* ordered Zr0.5Ti0.5Si2 (Amm2, orthorhombic), (001) plane strained biaxially by +3%: GGA-PBEsol mean atomic volume 16 Å³ per atom
* ordered Ga0.25Al0.75N (Pm, monoclinic), +1.2% [100]/[010] shear strain: SCAN calculated minimum direct band gap 4.069 eV; vs experiment: Ga0.25Al0.75N (alloy, wurtzite, P63mc): band gap 5.25 eV (film, 300 K, deep-UV photoluminescence)
* Sn2SbIn (Fm-3m, cubic): PET-OMAD-S (machine-learned potential) elastic stiffness constant C11 43.08 GPa, elastic stiffness constant C12 56.35 GPa, elastic stiffness constant C44 16.21 GPa
* ScBi2GaO6 (R-3, rhombohedral), (0001) plane strained biaxially by -1%: MACE-MPA-0 (machine-learned potential) E(ε) − E(0) 2.362 meV atom⁻¹, average in-plane stress (tensile positive) -2.868 GPa
* TiMoN2 (P-6m2, hexagonal): WC ΔH_f -1.3 eV atom⁻¹
* Cd3SnS2Te2 (P4/mmm), at 0.5 GPa: GGA-PBEsol mean atomic volume 24 Å³ per atom
* InGaPSb (Pmm2), +1.2% biaxial strain in the (100) plane: GGA-PBE longest Sb bond length in the first coordination shell 2.814 Å, out-of-plane strain normal to (100) -0.667 %
* half-Heusler titanium nickel tin (F-43m, cubic), (001) plane strained biaxially by +2.25%: SevenNet-0+D3(BJ) (machine-learned potential) (remark: without LO-TO splitting) highest optical phonon frequency at Γ 223 cm^-1; vs experiment: unstrained TiNiSn (F-43m): highest zone-centre phonon 255 cm⁻¹ (Raman spectroscopy)
* PdPBr (P212121, orthorhombic), (100) biaxial strain, ε_∥ = -1.5%, ε_⊥ = 0: GGA-PBE E(ε) − E(0) 3.198 meV atom⁻¹, average in-plane stress (tensile positive) -1.597 GPa
* BaPbTi2O6 (P4/mmm, tetragonal): LDA (remark: doubtful: it includes the strain energy of another functional's geometry) ΔH_f -3.0 eV atom⁻¹
* wurtzite indium(III) nitride, uniaxially strained by -1.5% along [0001], zero transverse strain: HSEsol calculated minimum direct band gap 0.776 eV; vs experiment: unstrained InN (P63mc): band gap 0.7 eV (photoluminescence)
* NbOBrI, sheet, +3% biaxial strain in its plane: GGA-PBE (remark: doubtful) shortest bond length from O to its first coordination sphere 1.783 Å, longest O bond length in the first coordination shell 2.268 Å
* EuLa2Te4 (I-42d, tetragonal): PBE+U mean atomic volume 33 Å³ per atom
* ordered GaTe0.5Se0.5 (P-6m2, hexagonal), P = 4 GPa: PET-MAD-S 1.6+D3(BJ) (machine-learned potential) mean atomic volume 25 Å³ per atom
* ordered Zr0.25Ti0.75O2 (Cmmm, orthorhombic): SevenNet-l3i5 (machine-learned potential) wavenumber of the lowest-lying optical phonon at the Brillouin zone centre (negative if imaginary) -138.3 cm^-1
* La2TiInO6 (P4/mmm): GGA-PBEsol theoretical density 6.859 g/cm3, mean nearest-neighbor separation 2.132 Å, a-axis length 4.033 Å, unit-cell edge length c 7.985 Å, In-site bond length averaged over the 6 nearest neighbours 2.047 Å